{"formula": "CTa", "sg": "P6_3/mmc", "case": "P = 3 GPa", "xc": "r2SCAN", "average DOS within approximately ±0.2 eV of the Fermi level [states/eV per atom]": 0.390}
{"formula": "AgNiSn2", "sg": "P-3m1", "xc": "PBE+rVV10L", "remark": "doubtful: it includes the strain energy of another functional's geometry", "formation energy from the elements [eV per atom]": -0.14}
{"formula": "BiNbO4", "sg": "P-1", "xc": "HSE06@PBE", "theoretical bandgap [eV]": 4.24, "experiment": "band gap 3.36 eV (powder, diffuse reflectance)"}
{"formula": "FeB-type LaSi", "sg": "Pnma", "xc": "WC", "average DOS within approximately ±0.2 eV of the Fermi level [states/eV per atom]": 0.924}